compound, symmetry, system, measured, method, remark, result
potassium iodide (KI), Fm-3m, -, "static permittivity 5 (single crystal, 293 K, at 1 MHz)", PBE, -, total (electronic + ionic) dielectric constant 5.9
cubic Hf3N4, I-43d, -, -, r2SCAN0, -, formation energy from the elements -1.84 eV per atom
ZrAu2, I4/mmm, -, -, vdW-DF-cx, -, formation energy from the elements -0.64 eV per atom
alpha-CoI2, P-3m1, on the r2SCAN+U+rVV10 structure, -, r2SCANh, -, calculated bandgap 2.31 eV
Th3P4-type La3S4, -, -, -, BEEF-vdW, -, net magnetization 0.04 μB per atom
zircon-type ytterbium phosphate, -, -, "formation enthalpy -1937 kJ/mol, or -3.346 eV/atom (powder, 298 K, oxide-melt drop solution calorimetry)", HSEsol, -, formation energy from the elements -3.13 eV per atom
Mn5Si3O12 garnet, -, -, -, HSEsol, -, isotropic modulus of rigidity 63.7 GPa; effective isotropic Young modulus Y 169 GPa; aggregate Poisson's ratio 0.325
Ca10Ge16B6O51, Pba2, -, -, PBE, -, formation energy from the elements -2.21 eV per atom
lithium magnesium phosphate (LiMgPO4), Pnma, -, "a = 10.147, b = 5.909, c = 4.692 Å (diffraction, on the paper's own axes)", revPBE+D3, -, cell parameter a 10.100 angstrom; length of lattice vector b 5.885 angstrom; unit cell dimension c 4.681 angstrom
NaAsS2, P2_1/c, -, -, PBE, -, formation energy from the elements -0.61 eV per atom
pyrite-type silicon diarsenide, Pa-3, -, volume 18.21 Å³/atom (diffraction), PBE, -, volume per atom 19.0 Å^3/atom
B2 cesium chloride, -, structure relaxed with r2SCAN+rVV10, band gap 8.3 eV, HISS, -, calculated bandgap 7.24 eV
nickel orthosilicate (Ni2SiO4), Fd-3m, -, a = 8.045 Å (spinel), B3LYP, -, cell parameter a 8.114 angstrom
HoVO4, I41/amd, -, volume 13.30 Å³/atom (diffraction), BEEF-vdW, -, volume per atom 13.6 Å^3/atom
D024 TiPd3, P6_3/mmc, -, TiPd3 (Pm-3m): volume 13.94 Å³/atom (diffraction), BLYP, -, volume per atom 15.9 Å^3/atom
NaIn(TeO3)2, Pbca, -, -, BEEF-vdW, -, calculated bandgap 3.07 eV
zinc chromite (ZnCr2O4), Fd-3m, -, a = 8.313 Å (spinel), r2SCAN+rVV10, -, cell parameter a 8.294 angstrom
beta-cobalt aluminide, -, -, formation enthalpy -26 kcal/mol (298 K), PBE+D3, -, formation energy from the elements -0.65 eV per atom
CaTa4O11, P6322, on the r2SCAN structure, band gap 4.5 eV (optical transmission), HSE06 with spin-orbit coupling, -, calculated lowest direct bandgap 5.09 eV
thorium oxytelluride (ThOTe), P4/nmm, -, -, "HSE06, corrected for spin-orbit coupling", it relaxed far from the starting structure, formation energy from the elements -2.81 eV per atom
antigorite (Mg48Si34O85(OH)62), -, -, "formation enthalpy -70905 kJ/mol (antigorite, 298 K, natural sample B, slight iron content, drop solution calorimetry)", revPBE+D3, -, formation energy from the elements -2.23 eV per atom
B1 potassium fluoride, -, -, "C44 12.3 GPa (rocksalt, low-temperature limit)", r2SCAN+rVV10, -, C33 85.6 GPa; C44 11.7 GPa; C66 11.7 GPa
Ba3P3O10Cl, Pca2_1, structure from r2SCAN relaxation, -, PBE0, -, calculated lowest direct bandgap 7.79 eV
Yb2Ti2O7, Fd-3m, -, -, revTPSS, -, calculated bandgap 0.06 eV